According to HSE06, rhombohedral ThVN3 (space group R3c) has a calculated band gap of 2.01 eV.

According to HSE06, triclinic Al6WO12 (space group P-1) has a calculated band gap of 3.58 eV.

At the HSE06 level, K4(S2)(CO3) (space group Amm2) shows a calculated band gap of 3.04 eV.

According to HSE06, zinc-blende CdSe has a calculated band gap of 1.52 eV. When it is measured, the band gap is 1.7 eV (sphalerite, 300 K, direct).

At the HSE06 level, orthorhombic CrSBr (space group Pmmn) shows a calculated band gap of 1.78 eV. In experiments on CrSBr (Pmmn), the band gap is 1.54 eV (FeOCl-type layered, scanning tunnelling spectroscopy).

According to r²SCAN, triclinic Ba2GaO3 (space group P1) has a calculated band gap of 0.61 eV.

According to r²SCAN+rVV10, triclinic OsSe6 (space group P1) has a calculated band gap of 0.00 eV.

At the HSE06 level, tetragonal ZnO (space group I4/mcm) shows a calculated band gap of 2.49 eV. As measured, ZnO (phase not stated) has a band gap of 3.2 eV (near room temperature).

At the r²SCAN+rVV10 level, monoclinic SnP2S7 (space group P2/c) shows a calculated band gap of 2.29 eV.

According to HSE06, tetragonal BePdW2O8 (space group P42/m) has a calculated band gap of 3.66 eV.

At the HSE06 level, hexagonal NbBeB (space group P-6m2) shows a calculated band gap of 0.00 eV.

According to r²SCAN, monoclinic ZrGe2N4 (space group P21/m) has a calculated band gap of 1.53 eV.

According to r²SCAN+rVV10, YMg3P3 (space group P-31m) has a calculated band gap of 1.07 eV.

At the HSE06 level, monoclinic NaAgSn2F10·2H2O (space group C2/m) shows a calculated band gap of 4.28 eV.

According to r²SCAN+U, monoclinic KSr2Ni2O6 (space group C2) has a calculated band gap of 1.27 eV.

According to r²SCAN, hexagonal Ba3WInP4 (space group P6322) has a calculated band gap of 0.00 eV.